Task: estimate the r2SCAN result for rhombohedral ordered CdS0.25Se0.5Te0.25 (space group R3m, rhombohedral) (-1% biaxial strain parallel to (10-10)).
Answer: lattice parameter c 42.41 Å, D_calc 5.461 g/cm³, mean nearest-neighbour distance 2.629 Å, shortest center-to-vertex distance in the Cd coordination polyhedron 2.528 Å, largest Cd–ligand distance in the first coordination shell 2.815 Å and strain perpendicular to the (10-10) plane 1.070 %

Task: estimate the HSE06 result for orthorhombic CoSi (space group Pnma, orthorhombic) (+1% strain applied along the [010] axis).
Answer: N(E) within ~0.2 eV of EF 0.181 states/eV per atom

Task: estimate the r2SCAN result for orthorhombic GaBa2Si (space group Amm2, orthorhombic).
Answer: calculated energy gap 0.00 eV

Task: estimate the MACE-MPA-0 (machine-learned potential) result for hexagonal GaNiTi (space group P-62m, hexagonal) (+0.5% biaxial strain parallel to (10-10)).
Answer: total energy per atom referenced to zero strain 0.421 meV/atom and mean in-plane normal stress in the tension-positive convention 0.960 GPa

Q: What does PBEsol give for Ruddlesden-Popper SnBa2O4 (space group I4/mmm, tetragonal) (ε = +2% along [110], all other strain components zero)?
A: The low-frequency dielectric constant is 22.1.

Q: What does optB88-vdW give for orthorhombic PdNi2Nb3Ti6 (space group Cmmm, orthorhombic)?
A: The N(E) within ~0.4 eV of EF is 1.128 states/eV per atom.

Q: What does PET-OMAD-S (machine-learned potential) give for ZnS (space group R3m) (+4.5% biaxial strain in the (0001) plane, other dimensions held)?
A: The min. optical phonon freq. at Γ (imag. as negative) is 58.18 1/cm.

Q: What does r2SCAN+rVV10 give for orthorhombic Sn2PdMgSr (space group F222, orthorhombic)?
A: The N(E) within ~0.4 eV of EF is 0.413 states/eV per atom.

Q: What does HSE06 give for monoclinic InGa2N2Sb (space group Cm, monoclinic) (remark: doubtful: it relaxed to a cell whose proportions differ from the given one's by over 8%)?
A: The cell volume per atom is 17.2 Å^3/atom.

Task: estimate the r2SCAN result for Sc2HfS4 (space group Cmmm).
Answer: N(E) within ~0.2 eV of EF 0.417 states/eV per atom

Q: What does PET-MAD-S 1.6 (machine-learned potential) give for orthorhombic Sc4As3S (space group Cmmm, orthorhombic)?
A: The GH is 58.91 GPa, the Hill-averaged Young's modulus is 143.7 GPa, the Hill-averaged Poisson ratio is 0.219, the isotropic aggregate VP is 5.992 km/s, the S-wave velocity of the polycrystalline material is 3.593 km/s and the Debye temperature derived from elastic moduli is 437.0 K.

Q: What does SG4 give for orthorhombic MoW2Nb2Ta (space group Cmmm, orthorhombic)?
A: The min. optical phonon freq. at Γ (imag. as negative) is 63.60 1/cm.

Task: estimate the LDA result for monoclinic InK2RbCl4 (space group P2/m, monoclinic) (-0.75% biaxial strain parallel to (001)).
Answer: cell volume per atom 29.6 Å^3/atom

In experiments on unstrained Mg2SiO4 (spinel, Fd-3m), the highest zone-centre phonon is 837 cm⁻¹ (powder, micro-Raman).
Q: What does PBEsol give for trigonal Mg2SiO4 (space group P-3m1, trigonal) (+2% biaxial strain parallel to (0001)) (remark: without LO-TO splitting)?
A: The highest phonon wavenumber at q = 0 (without LO–TO splitting) is 950 1/cm.

Q: What does HSE06 give for PbS (space group P21/m) (at 3 GPa)?
A: The min. optical phonon freq. at Γ (imag. as negative) is 38.03 1/cm.

Task: estimate the LDA result for rhombohedral Li2CsAs (space group R-3m, rhombohedral).
Answer: min. optical phonon freq. at Γ (imag. as negative) 33.55 1/cm

As measured, Cd0.25Zn0.75O (alloy, P63mc) has a band gap of 2.46 eV (film, near-band-edge luminescence).
Task: estimate the LDA+U result for tetragonal ordered Cd0.25Zn0.75O (space group P-4m2, tetragonal).
Answer: calculated energy gap 0.24 eV

Q: What does r2SCAN give for InS (space group Pnnm) (-0.8% biaxial strain in the (001) plane)?
A: The largest S–ligand distance in the first coordination shell is 2.559 Å and the strain perpendicular to the (001) plane is 0.293 %.

Task: estimate the r2SCAN result for monoclinic GaIn5AsPSb4 (space group Cm, monoclinic) (+0.5% strain applied along the [100] axis) (remark: without LO-TO splitting).
Answer: highest phonon wavenumber at q = 0 (without LO–TO splitting) 294 1/cm

Q: What does AM05 give for tetragonal AlCuRu2 (space group P4/mmm, tetragonal)?
A: The min. optical phonon freq. at Γ (imag. as negative) is 46.31 1/cm.

Task: estimate the PET-OMAD-S (machine-learned potential) result for Fe3Ti2Si (space group P-3m1).
Answer: bulk modulus B0 213 GPa

Q: What does SevenNet-0 (machine-learned potential) give for tetragonal InCuSr2O3S (space group P4/nmm, tetragonal)?
A: The min. optical phonon freq. at Γ (imag. as negative) is -70.05 1/cm.

Q: What does HISS give for tetragonal ordered Hf0.5Zr0.25Ti0.25N (space group P4mm, tetragonal)?
A: The N(E) within ~0.2 eV of EF is 0.301 states/eV per atom.

Q: What does r2SCAN give for rhombohedral BiLuO3 (space group R-3, rhombohedral) (8 GPa) (remark: without LO-TO splitting)?
A: The highest phonon wavenumber at q = 0 (without LO–TO splitting) is 598 1/cm.

Task: estimate the GFN1-xTB (tight binding) result for fluorite-type CoSi2 (space group Fm-3m, cubic) (+1% biaxial strain parallel to (111)).
Answer: total energy per atom referenced to zero strain 2.057 meV/atom and mean in-plane normal stress in the tension-positive convention 2.305 GPa

Q: What does LDA give for hexagonal SrHOCl (space group P6_3mc, hexagonal) (remark: doubtful: it includes the strain energy of another functional's geometry)?
A: The E_form is -2.39 eV/atom.

Task: estimate the PBEsol result for rhombohedral InNi3Zn2 (space group R-3m, rhombohedral).
Answer: min. optical phonon freq. at Γ (imag. as negative) -53.38 1/cm

Task: estimate the PET-OMAD-S (machine-learned potential) result for orthorhombic PdCa2Si (space group Amm2, orthorhombic).
Answer: E_form -0.64 eV/atom

Task: estimate the PBEsol result for cubic ordered Hf0.5Ti0.5Mo (space group Fm-3m, cubic) (remark: without LO-TO splitting).
Answer: highest phonon wavenumber at q = 0 (without LO–TO splitting) 238 1/cm

In the lab, Ca3WO6 (P21/c) shows a band gap of 3.6 eV (powder, diffuse reflectance).
Task: estimate the r2SCAN+rVV10 result for Ca3WO6 (space group C2/m).
Answer: calculated energy gap 3.44 eV

Q: What does PBEsol give for trigonal Be5CdS4Te2 (space group P3m1, trigonal) (remark: doubtful)?
A: The average ε∞ is 6.393 and the n∞ (orientational average) is 2.528.

Q: What does PBEsol give for tetragonal Ni2ZrB2 (space group I4/mmm, tetragonal)?
A: The N(E) within ~0.2 eV of EF is 0.559 states/eV per atom, the GH is 153.8 GPa, the Hill-averaged Young's modulus is 382.9 GPa, the elastic constant C11 is 392.4 GPa, the elastic constant C12 is 186.7 GPa and the elastic constant C13 is 164.2 GPa.